First-principles data

With mBEEF, we obtain for PbTl$_{2}$Cl$_{6}$ [No. 164] a volume of 31.4 Å³ per atom.
Calculations on Cu2GaZn3 [P-4m2] with PBEsol yield an energy of formation of 0.05 eV per atom.
With LDA, we obtain for Bi$_{2}$SrO$_{6}$ [No. 162] (at 3 GPa) a calculated band gap of 1.31 eV. Measurements on Bi2SrO6 (P-31m) at ambient pressure find an optical gap of 1.93 eV (diffuse reflectance).
Calculations on Si4C3Ge [P-43m] (-3% biaxial strain in the (001) plane) with r2SCAN (remark: doubtful) yield a resistivity at 300 K of 36.5 μΩ cm.
With DSH, we obtain for Li3TaO4 [C2/m] (+2% biaxial strain in the (001) plane) a calculated band gap of 5.75 eV. Experimentally, unstrained Li3TaO4 (alloy, Fm-3m) has a band gap of 4.65 eV.
With PBEsol, we obtain for MoTa$_{4}$ [No. 166] (remark: without LO-TO splitting) a top optical phonon of 207 cm⁻¹.
Calculations on SnH4 [C2/c] (at 3 GPa) with LDA (remark: doubtful: it relaxed to a cell whose proportions differ from the given one's by over 8%) yield a lowest optical phonon at the zone centre (negative if imaginary) of 43.72 cm⁻¹.
With PET-OMAD-S (machine-learned potential), we obtain for YIn4GaN6 [C2/m] an energy of formation of -0.20 eV per atom.